YMnAu$_{2}$Sn [P4$_{2}$/mnm] was studied in GGA-PBE, where its largest spin moment on one atom equals 4.010 μB.

A sheet of WSeTe (+1.2% biaxial strain in its plane) was studied in HSE06@PBE, where its calculated smallest direct gap equals 1.560 eV.

Fe$_{3}$Au$_{3}$O$_{8}$ [R32] (under biaxial strain of -3% in the (0001) plane) was studied in GGA-PBE, where its strain normal to the (0001) plane equals 4.005 %.

Within GGA-PBE, PtAg [Pm$\bar{3}$m] is found to have a volume of 16.6 Å³ per atom.

Ag$_{5}$In$_{3}$Bi$_{4}$ [Pmm2] was studied in GGA-PBE (remark: doubtful: it relaxed to a cell whose proportions differ from the given one's by over 8%), where its density of states within about 0.4 eV of the Fermi level equals 0.382 states/eV per atom.

Within optB86b-vdW, hcp Ru [P63/mmc] (+2.25% biaxial strain in the (0001) plane) is found to have a volume of 13.9 Å³ per atom. When unstrained Ru (P63/mmc) is measured, the volume is 13.55 Å³/atom (diffraction).

Within rigid-ion Morse (force field), ZrTiO$_{4}$ [P$\bar{4}$m2] (at 6 gigapascals) is found to have a lowest optical phonon at the zone centre (negative if imaginary) of -171.4 cm⁻¹.

Within GGA-PBE, CaB$_{6}$ [Pm$\bar{3}$m] is found to have a volume of 10.2 Å³ per atom. Measurements on CaB6 (Pm-3m) find a volume of 10.21 Å³/atom (diffraction).

Within rigid-ion Morse (force field), Mg$_{4}$SnSiO$_{8}$ [F$\bar{4}$3m] is found to have a volume of 10.8 Å³ per atom.

TiO$_{2}$ [Pbcn] (at the lattice parameters of GeO$_{2}$) was studied in PET-OMat-S (machine-learned potential), where its shear modulus (Hill average) equals 89.62 GPa, its Young's modulus (Hill average) equals 244.2 GPa, its Poisson's ratio (Hill average) equals 0.362, its longitudinal speed of sound in a polycrystal equals 9.472 km/s, its transverse speed of sound in a polycrystal equals 4.399 km/s and its elastic Debye temperature equals 695.3 K. In experiments on unstrained TiO2 (P42/mnm), the Poisson's ratio is 0.28 (296 K, purity 99.6%, sample density 4.01 g/cm3). In experiments on unstrained TiO2 (phase not stated), the shear modulus is 112 GPa (298 K, isotropic average from single-crystal elastic constants) and the longitudinal speed of sound is 9.26 km/s (298 K). In experiments on unstrained TiO2 (rutile, P42/mnm), the Young's modulus is 283 GPa (ceramic), the transverse speed of sound is 5.04 km/s and the Debye temperature is 758 K.

GeGa$_{2}$Te$_{4}$ [R$\bar{3}$m] (at 1.5 gigapascals) was studied in r²SCAN+D3(BJ), where its volume equals 26.0 Å³ per atom.

Pb3HgS2Se2 [Cm] was studied in PET-OMat-S (machine-learned potential), where its volume equals 33.9 Å³ per atom.

SrAl$_{2}$ [Fd$\bar{3}$m] (at the lattice parameters of SrPd$_{2}$) was studied in GGA-PBE, where its density of states within about 0.2 eV of the Fermi level equals 0.456 states/eV per atom.

PdMnSbBi [P3m1] was studied in PET-OMat-S (machine-learned potential), where its elastic constant C44 equals 30.64 GPa.

ZrTa2W2Cr [C2/m] was studied in r²SCAN, where its formation energy equals 0.21 eV per atom.

Within GGA-PBEsol, ZnGePAs [P3m1] is found to have a formation energy of -0.11 eV per atom.